Computed values

DFT (PBEsol) run on CuAu5 in C2/m finished: cell volume per atom = 16.1 Å³/atom
DFT-LDA run on trigonal Ga5AlB2N8 in P3m1, No. 156, at p = 6 GPa finished: calculated minimum direct band gap = 2.942 eV
HSE06 hybrid DFT run on trigonal ZrCr3Al2C2 in P3m1, No. 156 finished: bulk elastic modulus = 189 GPa
DFT (PBEsol) run on orthorhombic NaHCl2 in Pnnm, No. 58, [010] axis strained by +4.5%, remaining dimensions unchanged finished: calculated minimum direct band gap = 5.408 eV
optB88-vdW run on monoclinic C4H21NO6 in P2_1/m, No. 11 finished: calculated minimum direct band gap = 4.666 eV
PET-OMat-S (machine-learned potential) run on orthorhombic TiMoNiRu5 in Pmm2, No. 25 finished: ΔEf = -0.09 eV/atom
r2SCAN meta-GGA run on cubic Ba2WTiO6 in Fm-3m, No. 225 finished: density ρ = 7.678 g cm⁻³, average nearest-neighbor distance = 2.165 Å, lattice constant a = 8.047 Å, average distance from the Ba site to its 12 nearest neighbors = 2.845 Å
SevenNet-l3i5 (machine-learned potential) run on tetragonal CaAgS2 in P4/mmm, No. 123 (remark: without LO-TO splitting) finished: highest phonon wavenumber at q = 0 (without LO–TO splitting) = 302 1/cm
HSE06 hybrid DFT run on trigonal BaBe2ZnB2O6F2 in P-3, No. 147 finished: cell volume per atom = 10.2 Å³/atom
DFT (PBEsol) run on ScAg2O4 in I41/a, -2% biaxial strain in the (001) plane finished: cell volume per atom = 11.1 Å³/atom
TASK run on MgMoN2 in P63/mmc, +0.5% uniaxial strain along [11-20] finished: me* = 0.56 m_e
r²SCAN+D3(BJ) run on ZnSe in R-3m finished: me* = 0.22 m_e [expt.: ZnSe (F-43m): electron mass = 0.13 m_e]
rVV10 run on monoclinic Sn3PtSSe7 in Cm, No. 8 finished: cell volume per atom = 25.3 Å³/atom
MACE-MPA-0 (machine-learned potential) run on tetragonal Hf8Ta in I4/mmm, No. 139 finished: GH = 22.57 GPa, modulus of elasticity (Hill average) = 63.73 GPa, c11 = 166.5 GPa, c12 = 78.44 GPa, c13 = 115.2 GPa, c33 = 131.6 GPa
HSE06 hybrid DFT run on orthorhombic TiPt3Li2 in Cmmm, No. 65, at the lattice parameters of TiPt3Au2 finished: calculated bandgap energy = 0.00 eV
HSE06 hybrid DFT run on Ag4In3Sb in Cmmm (remark: doubtful: it includes the strain energy of another functional's geometry) finished: ΔEf = 0.12 eV/atom